DFT results

Compound; Symmetry; System; measured; Functional; Remark; Result
CsGeBr3; R3m; on the lattice of CsGeCl3; -; DFT (PBEsol); doubtful; "mean nearest-neighbor separation 2.858 Å; average Br-site bond length (first coordination sphere) 2.640 Å"
Nd2NiO4; Fmmm, no. 69; at 10 GPa; -; DFT (PBEsol); -; computed band-gap energy 0.00 eV
ordered Ge0.125Si0.875; Pmm2, no. 25; -; -; GFN1-xTB (tight binding); -; volume 22.3 Å3/atom
PbHg4S5; Imm2, no. 44; -2% biaxial strain in the (100) plane; -; HSE06@PBE; -; computed band-gap energy 1.16 eV
HfZr3S8; P1; -1.6% uniaxial strain along [100]; -; GFN1-xTB (tight binding); -; computed band-gap energy 0.76 eV
BST50; P4/mmm, no. 123; +3% uniaxial strain along [001], other dimensions held; -; DFT (PBEsol); -; "strain energy per atom 9.719 meV/atom; uniaxial tensile stress (negative in compression) 8.416 GPa"
LuScSi2O7; C2, no. 5; C2 order with 100% unlike pairs; -; DFT (PBEsol); -; computed band-gap energy 4.70 eV
Ba2CaIrO6; Fm-3m, no. 225; +1.6% uniaxial strain along [001]; -; DFT (PBE); not the ground state; total magnetic moment per atom 0.29 μ_B/atom
V3PdZn8; P4/mmm, no. 123; -; -; optB86b-vdW; "not the ground state; doubtful"; "electronic DOS in a window of about ±0.4 eV centered on the Fermi energy 0.657 states/eV per atom; near-EF spin polarization 13.64 %; maximum atom-resolved spin moment 1.544 μB"
ordered MnS0.5Se0.5; P-6m2, no. 187; -2% uniaxial strain along [1-100]; -; SevenNet-l3i5 (machine-learned potential); doubtful: it relaxed to a cell whose proportions differ from the given one's by over 8%; "strain energy per atom 2.135 meV/atom; uniaxial tensile stress (negative in compression) -1.855 GPa"
3R-WS2; R3m; -2.25% biaxial strain in the (0001) plane, other dimensions held; WS2 (single layer, P63/mmc): hole mass = 0.39 m_e (monolayer, film, 300 K, parabolic fit of ARPES bands); GFN1-xTB (tight binding); -; "directionally averaged hole effective mass (harmonic mean) 0.658 m_0; strain energy per atom 13.88 meV/atom; avg. in-plane stress (+ = tension) -6.123 GPa"
NiBiSbTe4; -; sheet; -; DFT (PBEsol); -; "electronic DOS in a window of about ±0.2 eV centered on the Fermi energy 0.717 states/eV per atom; maximum atom-resolved spin moment 0.000 μB"